First-principles data

In the lab, TaGa3 (I4/mmm) shows a volume of 16.05 Å³/atom (diffraction). When TaGa3 in I4/mmm is calculated with DFT (PBEsol), the volume is 16 Å³ per atom.

When La$_2$TiScO$_6$ in No. 123 is calculated with PET-OMat-S (machine-learned potential), the lowest optical phonon at the zone centre (negative if imaginary) is -116.7 cm⁻¹.

When ZrWVC$_3$ in No. 156 is calculated with r2SCAN meta-GGA (remark: doubtful: it includes the strain energy of another functional's geometry), the formation energy is -0.5 eV per atom.

We ran r2SCAN meta-GGA on HfTi$_3$NbN$_5$ in No. 107 and found that its lattice constant a is 3.071 Å, its lattice constant c is 21.76 Å, its density is 7.847 g/cm³ and its mean distance to the nearest neighbour is 2.124 Å.

When GeNi4O7 in P63 is calculated with r2SCAN meta-GGA, the magnetic moment is 0.0 μB per atom.

We ran r2SCAN meta-GGA on LiBi6Se8 in R-3 (remark: doubtful: it includes the strain energy of another functional's geometry) and found that its formation energy is -0.3 eV per atom.

When Ge$_2$Si$_5$C$_5$ in No. 8 (at p = 4 GPa) is calculated with DFT (PBE), the calculated band gap is 0.0 eV.

We ran DFT-LDA on alpha-cristobalite germanium(IV) oxide in No. 92 (+1.2% isotropic strain within the (001) plane) and found that its energy relative to the unstrained cell is 0.620 meV/atom and its mean in-plane stress, positive in tension is 0.512 GPa.

We ran SCAN on cubic perovskite barium zirconium oxide (R3m before relaxation) (remark: doubtful: it includes the strain energy of another functional's geometry) and found that its energy relative to the Pm-3m structure is 0.05 meV/atom.

When spinel V$_3$O$_4$ is calculated with rev-vdW-DF2 (remark: doubtful: it includes the strain energy of another functional's geometry), the formation energy is -2.2 eV per atom.

We ran DFT (PBEsol) on TaFeGe in No. 189 (in the unit cell of CrFeGe) and found that its density of states within about 0.2 eV of the Fermi level is 0.552 states/eV per atom, its spin polarisation near the Fermi level is -34.17 % and its largest spin moment on one atom is 1.034 μB.

When LiMg$_6$GaO$_8$ in No. 123 ([110] axis strained uniaxially by -1%) is calculated with vdW-DF-cx, the electron effective mass is 0.43 electron masses.

When CoAgAl$_2$ in No. 123 is calculated with DFT (PBEsol), the lattice constant a is 2.855 Å, the lattice constant c is 6.684 Å, the density is 6.731 g/cm³, the mean distance to the nearest neighbour is 2.540 Å, the shortest distance from Ag to its first shell of neighbours is 2.808 Å and the longest distance from Ag to its first shell of neighbours is 2.855 Å.

In experiments on Sb2S3 (Pnma), the volume is 24.37 Å³/atom (diffraction). When diantimony trisulfide (Sb$_2$S$_3$) in No. 166 is calculated with PBE+D3(BJ), the volume is 24 Å³ per atom.

We ran DFT (PBEsol) on ordered MgZr$_{0.5}$Ti$_{0.5}$O$_3$ in No. 146 and found that its formation energy is -3.1 eV per atom.

As measured, unstrained LaAg (cubic, Pm-3m) has a Debye temperature of 125 K (calorimetric). We ran PET-MAD-S 1.6 (machine-learned potential) on LaAg in No. 221 (in the unit cell of LaHg) and found that its longitudinal speed of sound in a polycrystal is 2.665 km/s, its transverse speed of sound in a polycrystal is 1.107 km/s and its elastic Debye temperature is 120.5 K.